Within DFT (LDA), monoclinic Ga2AlPAs2 (space group Cm, No. 8) is found to have a computed E_g of 1.29 eV.

Within PET-OMat-S (machine-learned potential), La6Sb2BiAs3 (space group C2) is found to have a Voigt–Reuss–Hill shear modulus of 30.26 GPa, a modulus of elasticity (Hill average) of 76.53 GPa, a highest zone-center phonon frequency of the computed cell of 149.9 cm⁻¹, an excess enthalpy over a mechanical mixture of Immm La3SbAs2 and Immm La3SbBi2 of 9.713 meV/atom, a VRH Poisson's ratio of 0.265 and an aggregate compressional wave velocity V_P of 3.841 km s⁻¹.

Within rMS-RPBEl, YAlO3 (space group Pnma) (+2.4% uniaxial strain along [100], other dimensions held) is found to have a computed minimum vertical band gap of 6.011 eV.

Within PET-OMAD-S (machine-learned potential), SrAgSi3 (space group I4mm) is found to have a B_0 of 78 GPa.

orthorhombic Hf2Ta2CN3 (space group Cmmm, No. 65) was studied in DFT-PBEsol, where its cell volume per atom equals 11.1 Å³ per atom.

Within DFT-PBEsol, WMo2Mn (space group F-43m) is found to have a B_0 of 290 GPa.

tetragonal Zn2SnPbSb4 (space group I-4, No. 82) (at 3 GPa) was studied in DFT (r2SCAN), where its lowest zone-centre optic mode frequency (negative when imaginary) equals 35.64 cm⁻¹.

Within hybrid DFT (HSE06), monoclinic BiNbO4 (space group C2/c, No. 15) (+1% biaxial strain in the (001) plane) (remark: without LO-TO splitting) is found to have a maximum zone-center phonon frequency (no LO-TO splitting) of 788 cm⁻¹. In experiments on unstrained BiNbO4 (Pnna), the highest zone-centre phonon is 894 cm⁻¹ (powder, Raman scattering at room temperature).

Within MACE-MPA-0 (machine-learned potential), monoclinic In5P3As2 (space group C2, No. 5) is found to have a lowest zone-centre optic mode frequency (negative when imaginary) of 67.27 cm⁻¹.

Within DFT (r2SCAN), tetragonal BaEu4Sc (space group P4/mmm, No. 123) is found to have a polycrystalline shear wave velocity of 1.278 km s⁻¹ and a Debye temperature derived from elastic moduli of 120.5 K.

Within SevenNet-0 (machine-learned potential), cubic TaRu3B (space group Pm-3m, No. 221) is found to have a cell volume per atom of 13.5 Å³ per atom.

Within DFT-PBEsol, AlB2-type NbB2 (space group P6/mmm) (remark: without LO-TO splitting) is found to have a maximum zone-center phonon frequency (no LO-TO splitting) of 816 cm⁻¹.

Within DFT (r2SCAN), rhombohedral FrBe2BO3F2 (space group R32, No. 155) (+2% biaxial strain in the (0001) plane) is found to have a static ε_r of 5.3.

TiVB4 (space group P6/mmm) (2 + 2 superlattice) was studied in DFT (r2SCAN), where its bulk resistivity at room temperature equals 11.4 uOhm cm.

Within DFT-PBEsol, tetragonal MgAu3 (space group I4/mmm, No. 139) is found to have a phonon-limited basal-plane resistivity at 300 K of 5.865 uOhm cm, a phonon-induced electrical resistivity in the c direction at 300 K of 4.471 uOhm cm, an electron-phonon coupling constant λ of 0.271 and an electron mean free path at 300 K of 18.88 nm.

Within HSEsol, orthorhombic BaMgCdSb2 (space group F222, No. 22) is found to have a cell volume per atom of 29.8 Å³ per atom.

rhombohedral Si3C (space group R3m, No. 160) (at 2.5 GPa) was studied in hybrid DFT (HSE06), where its computed E_g equals 0.00 eV.

orthorhombic VHf2NbC4 (space group Cmmm, No. 65) was studied in r2SCAN+SOC (remark: doubtful: it includes the strain energy of another functional's geometry), where its formation energy per atom equals -0.80 eV/atom.

Within DFT-PBEsol, tetragonal HfSi3C4 (space group P-4m2, No. 115) (on the lattice of TiSi3C4) (remark: doubtful) is found to have a static ε_r of 13.8.

monoclinic Rb2SBr4I2 (space group C2/m, No. 12) was studied in hybrid DFT (HSE06) (remark: doubtful: it includes the strain energy of another functional's geometry), where its formation energy per atom equals -0.79 eV/atom.

Within r2SCAN+D3(BJ), BaAg2SiTe2SSe (space group Cm) (remark: doubtful: it includes the strain energy of another functional's geometry) is found to have a formation energy per atom of -0.79 eV/atom.

monoclinic SbTeBr (space group P2_1/m, No. 11) was studied in DFT (LDA), where its cell volume per atom equals 32.3 Å³ per atom.

Within DFT (r2SCAN), rhombohedral Cd2YSbO6 (space group R3, No. 146) is found to have a computed minimum vertical band gap of 2.506 eV.

Within HSE12s+SOC, rhombohedral SrNiCu2 (space group R-3m, No. 166) is found to have a computed E_g of 0.00 eV.

triclinic Si2S3Se (space group P1, No. 1) was studied in BEEF-vdW, where its cell volume per atom equals 29.2 Å³ per atom.

Within DFT (r2SCAN), orthorhombic PrPt5 (space group Cmmm, No. 65) is found to have an electronic DOS in a window of about ±0.4 eV centered on the Fermi energy of 0.869 states/eV per atom, a spin polarisation of the electronic states near the Fermi level of 28.66 % and a largest single-site spin moment (m_max) of 1.959 μ_B.

monoclinic Mg2Cd2STe3 (space group Cm, No. 8) was studied in hybrid DFT (HSE06), where its computed E_g equals 2.05 eV.

Within MN12-L, tetragonal ScZnAsO (space group P4/nmm, No. 129) is found to have a computed minimum vertical band gap of 1.387 eV.

Within DFT (r2SCAN), monoclinic Bi2STeSe (space group P2/m, No. 10) is found to have a harmonic mean of the directional hole effective masses of 0.210 m_e.

rhombohedral Cs3SbS3 (space group R3m, No. 160) was studied in B1WC, where its computed minimum vertical band gap equals 3.574 eV.

Within hybrid DFT (HSE06), rhombohedral Mg2ScTaO6 (space group R3, No. 146) (+1.5% biaxial strain in the (0001) plane) is found to have a computed minimum vertical band gap of 6.226 eV.

Within MACE-MPA-0 (machine-learned potential), Ta3MoZn2C2 (space group P3m1) is found to have a C44 of 104.1 GPa, a VRH Poisson's ratio of 0.284, an aggregate compressional wave velocity V_P of 5.147 km s⁻¹, a polycrystalline shear wave velocity of 2.826 km s⁻¹ and a Debye temperature derived from elastic moduli of 387.2 K.